r²SCAN+U run on Fe2WO6 (space group Fdd2) finished: volume per atom = 12 Å3/atom [measured: Fe2WO6 (Pbcn): volume = 10.59 Å³/atom (diffraction)]
r2SCAN meta-GGA run on GaNaB2O5 (space group Cc) finished: volume per atom = 13 Å3/atom
r2SCAN meta-GGA run on MgBa2S2F2 (space group I-4m2) finished: volume per atom = 23 Å3/atom
r2SCAN meta-GGA run on ZrHfSrBaO6 (space group F-43m) finished: volume per atom = 14 Å3/atom